compound & symmetry & case & observed & functional & remark & result \\
\hline
K₂AgF₄ & Cmmm & - & - & DFT (PBE) & - & formation energy -1.98 eV per atom \\
2H-WSe₂ & P6₃/mmc & - & WSe2 (P63/mmc): Young's modulus 258.6 GPa (monolayer) & GFN1-xTB (tight binding) & - & shear modulus (Hill average) 40.08 GPa; Young's modulus (Hill average) 96.74 GPa; elastic constant C11 183.2 GPa; elastic constant C12 24.10 GPa; elastic constant C13 11.90 GPa \\
InBiSe₂ & R3̄m & - & - & DFT (PBEsol) & - & formation energy -0.38 eV per atom \\
SrN₂ & I4/mmm & - & - & r2SCAN meta-GGA & without LO-TO splitting & highest zone-center phonon frequency 1583 cm⁻¹ \\
Si4CGe3 & Amm2 & - & - & DFT (PBEsol) & - & longest distance from Ge to its first shell of neighbours 2.444 Å \\
Tl₆AsSbO₆ & Cm & P = 1 GPa & - & DFT (PBE) & - & volume 22.2 Å³ per atom \\
AuCuPd & P2/m & - & - & DFT (PBEsol) & - & density of states at the Fermi level 0.331 states/eV per atom \\
MoReTe₄ & P6̄m2 & - & - & PW91 & - & net magnetic moment 0.11 μB per atom \\
ordered Ta₀.₅Nb₀.₅N & P6̄m2 & -1% uniaxial strain parallel to [0001] & - & DFT (PBE) & - & lattice constant a 2.958 Å; lattice constant c 5.719 Å; density 11.57 g/cm³; mean distance to the nearest neighbour 2.226 Å; shortest distance from N to its first shell of neighbours 2.225 Å; longest distance from N to its first shell of neighbours 2.229 Å \\
ZrV₂W₃ & Cmmm & - & - & DFT (PBEsol) & - & density of states within about 0.2 eV of the Fermi level 0.958 states/eV per atom \\
Cs₂YAsSe & P6̄m2 & - & - & DFT (PBE) & - & formation energy -0.69 eV per atom \\
SnTiNb2S8 & P3m1 & - & - & GFN1-xTB (tight binding) & doubtful: it relaxed to a cell whose proportions differ from the given one's by over 8% & volume 16.2 Å³ per atom \\
Zr₂TiSnS₈ & P2/m & - & - & DFT-LDA & doubtful: it includes the strain energy of another functional's geometry & formation energy -1.30 eV per atom \\
CsK₂ & P6₃/mmc & -3% biaxial strain in (0001), no Poisson relaxation & - & DFT-LDA & - & mean distance to the nearest neighbour 4.350 Å; shortest distance from Cs to its first shell of neighbours 4.826 Å; longest distance from Cs to its first shell of neighbours 5.340 Å \\
HfNb₃O₈ & Immm & under biaxial strain of +2.4% in the (010) plane & - & r2SCAN meta-GGA & - & volume 12.4 Å³ per atom \\
Hg₃Bi₂S₂Cl₈ & C2/m & under biaxial strain of -1% in the (001) plane & unstrained Hg3Bi2S2Cl8 (C2/m): band gap 3.26 eV (optical measurement) & PBE+D3(BJ) & - & calculated band gap 2.97 eV \\
Au₂O₃ & Fdd2 & - & - & PBE0@PBE & - & calculated band gap 3.21 eV \\
GeVCSn & Pmm2 & - & - & LAK & - & density of states within about 0.2 eV of the Fermi level 0.549 states/eV per atom; mean Fermi velocity 4.145 10⁵ m/s \\
TaWSe2Te2 & P3m1 & +3% biaxial strain in the (0001) plane, other dimensions held & - & rev-vdW-DF2 & - & density of states within about 0.2 eV of the Fermi level 0.520 states/eV per atom; mean in-plane stress, positive in tension 4.670 GPa \\
ordered CrS₀.₅Se₀.₅ & P3m1 & - & - & DFT (PBEsol) & - & volume 21.5 Å³ per atom \\
SrPd2AsGe & I4mm & - & - & PET-MAD-S 1.6 (machine-learned potential) & - & formation energy -0.81 eV per atom \\
TaNbC2 & P-6m2 & P-6m2 order with 33% unlike pairs & - & DFT (PBE) & - & formation energy -0.47 eV per atom \\
Cs₂LiInCl₄ & P4mm & - & - & PBE+rVV10L & doubtful: it includes the strain energy of another functional's geometry & formation energy -1.69 eV per atom \\
wurtzite GaSb & P63mc & -1% biaxial strain in the (10-10) plane & unstrained GaSb (zinc blende, F-43m): highest zone-centre phonon 225.6 cm⁻¹ (Raman scattering) & DFT (PBEsol) & without LO-TO splitting & highest zone-center phonon frequency 226 cm⁻¹ \\